DFT results

DFT (PBEsol) run on SrMgPdZn (R3m) finished: ΘD (elastic) = 226.5 K
r2SCAN+rVV10 run on hexagonal Mn₃Ge, biaxially strained by +2.4% in the (11-20) plane, cell otherwise fixed finished: theoretical band gap Eg = 0.00 eV; vs observed: unstrained Mn3Ge (phase not stated): band gap 0 eV (a metal, no gap)
DFT (PBEsol) run on Mg₂NbZn₃ (P4/mmm) (remark: without LO-TO splitting) finished: highest Γ-point phonon frequency = 243 cm-1
GFN1-xTB (tight binding) run on wurtzite Si₀.₅Ge₀.₅ (P6₃mc), (0001) plane strained biaxially by -1.2% finished: mean atomic volume = 22.8 Å³ per atom
TM run on LaAu2ZnGa (I-4m2), on the lattice of SrAu2ZnGa finished: electronic DOS in a window of about ±0.2 eV centered on the Fermi energy = 0.639 states/eV per atom
r2SCAN+D3(BJ)-ATM run on CuIn (P6/mmm) finished: electronic DOS in a window of about ±0.2 eV centered on the Fermi energy = 0.312 states/eV per atom
PET-OMat-S (machine-learned potential) run on Mg₃HfPd₄ (P4/mmm) finished: bulk modulus = 94 GPa
PET-OMat-S (machine-learned potential) run on Na₃SH (Pm-3m) finished: lowest optical-branch frequency at the BZ center (negative for an imaginary mode) = 84.19 cm-1
HSE12s run on CaMg₂Cd₂ (I4/mmm), same cell size and shape as CaMg₂Zn₂ (remark: without LO-TO splitting) finished: highest Γ-point phonon frequency = 280 cm-1
r2SCAN+D3(BJ)+SOC run on Ti₂IrAg (P4/mmm) finished: E_f = -0.39 eV atom⁻¹
r2SCAN meta-GGA run on BaNi₂P₂ (I4/mmm), at p = 4.5 GPa finished: volumetric change = -4.845 %
DFT (PBEsol) run on Y₆In₂GaP₃ (C2/m) finished: theoretical density = 5.200 g cm⁻³, mean distance to the closest neighbouring atom = 2.833 Å, unit-cell edge length a = 6.700 Å, b = 11.58 Å, c-axis lattice parameter = 7.935 Å, angle between the a and c axes of the conventional cell = 106.3 °
r2SCAN meta-GGA run on NaBeAs (P-6m2) finished: mean atomic volume = 19.0 Å³ per atom; vs observed: NaBeAs (P63/mmc): volume 18.85 Å³/atom (diffraction)
MACE-MPA-0+D3(BJ) (machine-learned potential) run on ordered Cd₀.₂₅Zn₀.₇₅S₀.₅Se₀.₅ (R3m) finished: mean atomic volume = 22.4 Å³ per atom
r2SCAN-L run on Al₂S₃ (C2/m), biaxially strained by -3% in the (001) plane, cell otherwise fixed finished: theoretical minimum direct band gap = 2.642 eV; vs observed: unstrained Al2S3 (α, P61): band gap 4.1 eV (300 K)
DFT (PBEsol) run on Rb₂KTeH (P4/mmm) finished: elastic stiffness constant C13 = 7.42 GPa, elastic stiffness constant C33 = 32.16 GPa, elastic stiffness constant C44 = 11.34 GPa, Poisson's ratio (Voigt–Reuss–Hill average) = 0.206, isotropic aggregate VP = 2.962 km/s, vt (polycrystal) = 1.801 km/s
vdW-DF-cx run on BaIr₂Sn₂ (I4/mmm) finished: electronic DOS in a window of about ±0.2 eV centered on the Fermi energy = 0.342 states/eV per atom
HSE06 hybrid DFT run on Ba₃La (Fm-3m) (remark: without LO-TO splitting) finished: highest Γ-point phonon frequency = 78 cm-1
DFT (PBEsol) run on HgHfI₆ (R-3) finished: ΘD (elastic) = 101.5 K
optB88-vdW run on Al₂CS (I-42d) finished: mean atomic volume = 15.4 Å³ per atom
HSE06 hybrid DFT run on BeGaAlTe₄ (I-4), (001) plane strained biaxially by -0.8% finished: theoretical minimum direct band gap = 2.374 eV, E_strain = 0.798 meV atom⁻¹, average in-plane stress (σxx + σyy)/2 (tensile > 0) = -0.564 GPa
PET-OMAD-S+D3(BJ) (machine-learned potential) run on CsMg₂Hg₂As₃ (Pmmm) finished: E_f = -0.39 eV atom⁻¹
DFT (PBEsol) run on BeCdSSe (Pmc2₁) finished: E_f = -0.75 eV atom⁻¹
HSE12s run on NbW (P4/nmm) finished: theoretical band gap Eg = 0.00 eV